TlTaF8 [Amm2, #38] | PBEsol | mean electron mass 0.45 m_e
AgLaPt2Al2 [P-3m1, #164] | HSE06 | volume 19.4 Å³/atom
CaCoRuGe2 [F222, #22], I-4m2 order | r2SCAN | calculated band gap 0.00 eV
ZnN4H8Cl2 [C2/m, #12] | HSE06 | lattice constant a 8.981 Å | lattice constant b 8.141 Å | lattice constant c 4.154 Å | density 2.259 g/cm³ | mean distance to the nearest neighbour 1.280 Å | β of the conventional cell 104.1 °; vs experiment: a = 8.99, b = 7.92, c = 4.13 Å (diffraction, on the paper's own axes)
HgIn4As4S [R3m, #160] | MACE-MPA-0+D3(BJ) (machine-learned potential) | energy of formation -0.19 eV/atom
Sc6P2SbAs3 [Cm, #8] | PBEsol | energy of formation -1.36 eV/atom
Co3FeAl4 [P4/mmm, #123] | r2SCAN | net moment 0.05 μB/atom
C6H2Ga2Cl2O4 [P-1], +1.6% uniaxial strain along [100], other dimensions held | HSE06+D3 | calculated band gap 2.14 eV
Au3Cu2 [P-3m1], +3.6% uniaxial strain along [11-20], other dimensions held | HSE06 | calculated band gap 0.00 eV
BaSrY2O5 [P-1, #2], +1.5% biaxial strain in the (001) plane, other dimensions held | PET-OMat-S (machine-learned potential) | energy relative to the unstrained cell 5.040 meV/atom | mean in-plane stress, positive in tension 3.051 GPa
Si2C3 [Imma, #74], +1.6% biaxial strain in the (010) plane | HSE06+D3(BJ) | energy relative to the unstrained cell 11.44 meV/atom | mean in-plane stress, positive in tension 10.71 GPa
La2Ti2HfZrPt4 [C222] | r2SCAN | bulk modulus 124 GPa